| Formula | Symmetry | System | Theory | Remark | Result | measured |
|---|---|---|---|---|---|---|
| cubic spinel Rh2CuO4 | - | - | hybrid DFT (HSE06) | - | maximum atom-resolved spin moment 0.419 μ_B | Rh2CuO4 (tetragonally distorted spinel, I41/amd): ordered moment = 0.56 μB (powder, for Cu, 4 K, neutron scattering) |
| Nb2VCr2N5 | P1 | - | hybrid DFT (HSE06) | doubtful | maximum atom-resolved spin moment 2.700 μ_B | - |
| CuBa2Si2O7 | P-421m | at 2 GPa | hybrid DFT (HSE06) | - | maximum atom-resolved spin moment 0.782 μ_B | - |
| CoGeO3 (cobalt metagermanate) | R32 | spins ferromagnetic | hybrid DFT (HSE06) | - | maximum atom-resolved spin moment 2.651 μ_B | CoGeO3 (C2/c): ordered moment = 4.39 μB (single crystal, for Co, 3 K, single-crystal neutron diffraction) |
| PrSCl | P4/nmm | - | LC-ωPBE | - | maximum atom-resolved spin moment 1.886 μ_B | - |
| ReTe2Cl12 | P-1 | +1.2% uniaxial strain along [001] | DFT (LDA) | - | maximum atom-resolved spin moment 1.933 μ_B | - |
| UYO4 | P4/mmm | +2.4% biaxial strain in the (001) plane | hybrid DFT (HSE06) | - | maximum atom-resolved spin moment 1.008 μ_B | - |
| HfCrF6 | I4/mmm | spins alternating (001) planes | hybrid DFT (HSE06) | - | maximum atom-resolved spin moment 3.760 μ_B | - |
| HfCrNaO4 | Pmc21 | - | DFT (r2SCAN) | - | maximum atom-resolved spin moment 2.910 μ_B | - |
| AlTi2BaO6 | Cm | +2% uniaxial strain along [001], other dimensions held | DFT (r2SCAN) | - | maximum atom-resolved spin moment 0.768 μ_B; tension-positive uniaxial stress 7.119 GPa | - |
| GdSbO4 | I41/a | - | HSE12 | - | maximum atom-resolved spin moment 6.952 μ_B | - |
| MnMgSe2 | P-4m2 | -1% biaxial strain in the (001) plane | PBEsol+SOC | - | maximum atom-resolved spin moment 4.273 μ_B; maximum on-site orbital magnetic moment (absolute value) 0.012 μ_B | - |
| GaFeI6 | Cm | at 2 GPa | DFT (r2SCAN) | - | maximum atom-resolved spin moment 3.595 μ_B | - |
| Pu2O3 | P-3m1 | +1.2% uniaxial strain along [11-20] | SOGGA11 | - | maximum atom-resolved spin moment 4.939 μ_B | unstrained Pu2O3 (β, hexagonal La2O3 type, P-3m1): ordered moment = 0.85 μB (for Pu) |
| D019 WCo3 | P63/mmc | - | DFT (LDA) | doubtful: the smearing may have much effect on the result | maximum atom-resolved spin moment 0.000 μ_B | - |
| langasite-type Ba3Fe3Si2TaO14 | - | spins parallel | DFT (PBEsol) | - | maximum atom-resolved spin moment 3.905 μ_B | - |